* Cs2TaNbO6 (Pmm2), -1.2% biaxial strain in the (001) plane: HSE06@PBE computed E_g^dir 4.204 eV
* rock-salt ZnO, biaxial ε_∥ = +0.5%, (001) plane: HSE06 computed E_g^dir 3.863 eV; vs observed: unstrained ZnO (adamantine, P63mc): band gap 3.3 eV (300 K)
* CoSb3 skutterudite: HSE06 computed E_g^dir 0.650 eV; vs observed: band gap 0.2 eV (skutterudite, approximate value)
* Mo4STe7 (Cm): rev-vdW-DF2 computed E_g^dir 0.807 eV
* SrTiO3 (Amm2), uniaxial [100] strain of -0.8%: GW (G0W0@PBE) (remark: doubtful: the cell may not be fully relaxed) computed E_g^dir 3.926 eV; vs observed: unstrained SrTiO3 (Pm-3m): smallest direct gap 3.85 eV (spectroscopic ellipsometry at room temperature)
* InNbO2Te2 (P2_1), uniaxial [001] strain of +1%: HSE06@PBE computed E_g^dir 1.093 eV
* ordered Hf0.5Zr0.5O2 (Pmmn), uniaxial [010] strain of +1%: PBE computed E_g^dir 4.152 eV
* ordered ZnS0.5Te0.5 (P-4m2), biaxial ε_∥ = -3%, (001) plane: GW (G0W0@PBE) computed E_g^dir 1.492 eV
* Ba2ZrTiO6 (P4/mmm), uniaxial [110] strain of -0.8%: LAK computed E_g^dir 2.564 eV
* příbramite (CuSbSe2), biaxial ε_∥ = -2.4%, (010) plane: PBEsol0 computed E_g^dir 1.903 eV
* K5SnAs3 (P21/c), -0.5% biaxial strain in the (001) plane: HSE06@PBE computed E_g^dir 1.258 eV
* In7GaTeSe7 (P3m1): vdW-DF-C09 (remark: doubtful: the gap is so narrow that the bands may be crossed or inverted) computed E_g^dir 0.045 eV